First-principles data

Compound	Space group	System	lab value	Functional	Remark	Result
rock salt silver monobromide	Fm3̄m, cubic	-	longitudinal speed of sound = 2.9 km/s, Debye temperature = 140 K (calorimetric)	PET-OMat-S (machine-learned potential)	-	v_L (polycrystal) 2.845 km s⁻¹; transverse elastic wave velocity in the polycrystal 1.204 km s⁻¹; Debye characteristic temperature from elastic data 138.9 K
HgSSeTe₂Zn₃	Cm, monoclinic	-	-	PBE0	-	calculated bandgap 1.8 eV
thallium hexachlorostannate (Tl₂SnCl₆)	Fm3̄m, cubic	P = 1 GPa	Tl2SnCl6 (K2PtCl6 type (J1_1), Fm-3m) at ambient pressure: a = 9.99 Å	PBEsol	-	lattice parameter a 9.725 Å; mass density 5.345 g cm⁻³; mean NN distance 2.656 Å; average Tl-site bond length (12 nearest neighbors) 3.438 Å
ordered Sn₀.₅Ge₀.₅O₂	Cmmm, orthorhombic	-	-	LDA	without LO-TO splitting	top zone-centre optical mode 800 cm^-1
anatase titanium(IV) oxide	-	uniaxial strain ε = -1% along [110]	-	PBE	-	energy difference ΔE with respect to the unstrained lattice 0.647 meV atom⁻¹; uniaxial stress (tension positive) -1.602 GPa
SnSiSe4	C2	-	-	PBEsol	-	mean first-shell distance ⟨R⟩ for the Se site 2.346 Å
rubidium potassium iron fluoride (RbKFeF₅)	C2/m, monoclinic	-	-	PBE+U	-	cell volume per atom 17 Å³ per atom
ordered Sn₀.₅Ge₀.₅S	R3̄m, rhombohedral	-	-	PBEsol	-	cell volume per atom 21 Å³ per atom
Li2VF6	P-3m1	-	-	PBE+D3(BJ)	-	lattice parameter a 5.700 Å; length of lattice vector c 4.794 Å; mass density 2.202 g cm⁻³; mean NN distance 1.800 Å
manganese nickel chloride (MnNiCl₄)	-	two-dimensional crystal	-	PBE	-	magnetic moment 1.2 Bohr magnetons per atom
zinc blende carborundum	-	-	volume = 10.35 Å³/atom (diffraction)	PBEsol	-	cell volume per atom 10 Å³ per atom
O₆SSn₃	Cmcm, orthorhombic	-	-	HSE06@PBE	-	calculated direct gap E_g,dir 3.469 eV